| Crystal | Symmetry | Case | Theory | Remark | Result | experiment |
|---|---|---|---|---|---|---|
| magnesium dicarbide (MgC2) | No. 136 | (001) in-plane biaxial strain of -0.8% | r²SCAN | - | onset energy of strong light absorption (abs. coeff. 10/μm) 5.004 eV; reflectivity at 589 nm 13.47 %; real refractive index (589 nm) 2.160; extinction coefficient k at 589 nm 0.000; real refractive index (193 nm) 2.963; extinction coefficient k at 193 nm 1.851 | - |
| NbPd2Al | No. 123 | - | PET-OMat-S (machine-learned potential) | - | K_0 168 GPa | - |
| magnesium antimonate (MgSb2O6) | No. 12 | - | GGA-PBEsol | - | E_form -1.7 eV/atom | MgSb2O6 (bystromite (tetragonal), P42/mnm): formation enthalpy -1743 kJ/mol (powder, 298.15 K, high-temperature oxide melt solution calorimetry) |
| Cr2P2O7 | P21/c | - | GGA-PBEsol | - | largest local magnetic moment (spin contribution) 3.635 Bohr magnetons | - |
| ordered Ga0.625Al0.375As | No. 160 | R3m ordered phase, 25% dissimilar pairs | HSE | - | average volume per atom 23 Å3/atom | - |
| ordered BeSnP1.5As0.5 | No. 5 | - | r2SCAN+SOC | - | electron effective mass 0.33 m₀ | - |
| TiBi2Sb | No. 36 | - | MACE-MPA-0 (machine-learned potential) | - | min. optical phonon freq. at Γ (imag. as negative) 37.98 cm^-1 | - |
| URh2Si2 | Fmmm | - | HSE | - | E_form -1.2 eV/atom | - |
| D022 TaAl3 | I4/mmm | - | WC | - | average volume per atom 16 Å3/atom | volume 15.75 Å³/atom (293 K, diffraction) |
| Ba2TiSnS6 | No. 99 | (001) in-plane biaxial strain of -1.6% | r²SCAN | - | unit cell dimension a 6.606 Å; lattice parameter c 5.906 Å; density ρ 4.082 g/cm^3; mean nearest-neighbour distance 2.513 Å; minimum first-shell coordination distance d_min of Ti 2.206 Å; distance from titanium to the furthest atom in its first coordination sphere 2.407 Å | - |
| Ba2PtPdSi4 | No. 38 | - | GGA-PBEsol | - | density of states N(E) averaged over approximately E_F ± 0.2 eV 0.341 states/eV per atom | - |
| CuAgAsO3 | Pc | - | GGA-PBEsol | - | average volume per atom 12 Å3/atom | - |
| Tl3WO3F3 | R3 | - | HSE | - | average volume per atom 20 Å3/atom | - |
| IrNiZn6 | No. 25 | - | r²SCAN | - | density ρ 10.13 g/cm^3; mean nearest-neighbour distance 2.566 Å; unit cell dimension a 4.238 Å; b lattice parameter 5.245 Å; lattice parameter c 4.743 Å; mean distance d_avg of the 12 nearest atoms from the Ni site 2.631 Å | - |
| C6Br6 | P21/c | - | r2SCAN+D3(BJ) | - | hole effective mass m_h* harmonically averaged over directions 2.071 m₀ | - |
| CoNi3Cu2 | No. 156 | uniaxial strain ∥ [11-20]: -1.2% | mBEEF | - | calculated band gap E_g 0.0 eV | - |
| Ag6BiSbO8 | R3 | - | revTPSS | - | density of states N(E) averaged over approximately E_F ± 0.4 eV 0.378 states/eV per atom | - |
| Hg5BeS3Se3 | No. 156 | - | PET-OMat-S (machine-learned potential) | - | average volume per atom 27 Å3/atom | - |
| HgMg4S2Te3 | R3m | - | PET-OMAD-S (machine-learned potential) | - | VRH shear modulus G 12.15 GPa; Young's modulus (Voigt–Reuss–Hill average) 33.20 GPa; c11 61.10 GPa; c12 33.05 GPa; c13 29.51 GPa; c33 67.91 GPa | - |
| LiSmSe2 | No. 166 | - | mBEEF | - | density of states N(E) averaged over approximately E_F ± 0.2 eV 0.693 states/eV per atom; ⟨v_F⟩ 1.365 10⁵ m/s; spin polarization around the Fermi energy 98.92 %; largest local magnetic moment (spin contribution) 5.228 Bohr magnetons | - |
| SBr3 | No. 8 | - | HSE06+D3 | doubtful: two programs disagree under rev-vdW-DF2 | electron effective mass 1.95 m₀ | - |
| ordered HfPtS3Te0.5Se0.5 | No. 1 | - | HSE06+D3(BJ) | - | electron effective mass 0.36 m₀ | - |
| YSbS | No. 129 | - | HSE | doubtful | calculated band gap E_g 0.3 eV | - |
| MnNi6Ga | No. 187 | - | r2SCAN-L | - | magnetic moment 0.8 μB/atom | - |
| K4Ca4AsP3 | Amm2 | - | PET-OMat-S (machine-learned potential) | - | relative energy E_rel (reference: I4mm ordering) -0.086 meV/atom | - |
| CaZn2As2 | P4/nmm | - | GGA-PBEsol | - | average volume per atom 20 Å3/atom | CaZn2As2 (P-3m1): volume 21.03 Å³/atom (diffraction) |
| Zn4SeTe3 | Cmmm | - | r²SCAN | - | E_form -0.3 eV/atom | - |
| SrPdPt2O6 | No. 65 | - | SCAN+rVV10 | - | average volume per atom 12 Å3/atom | - |
| Ruddlesden–Popper Sr3V2O7 | I4/mmm | at 1.5 GPa | MS-B86bl | - | density of states N(E) averaged over approximately E_F ± 0.4 eV 0.324 states/eV per atom; spin polarization around the Fermi energy 90.26 %; largest local magnetic moment (spin contribution) 1.009 Bohr magnetons | - |
| TaCo3 | No. 194 | - | r²SCAN | - | reflectivity at 589 nm 61.05 %; real refractive index (589 nm) 4.859; extinction coefficient k at 589 nm 3.946; real refractive index (193 nm) 1.356; extinction coefficient k at 193 nm 2.717 | - |
| Ti3Pt4 | No. 139 | - | r²SCAN | doubtful: two programs disagree under PBEsol | lattice parameter c 19.91 Å | - |
| Sr2CdH6 | No. 164 | - | M06-SX | - | average volume per atom 13 Å3/atom | - |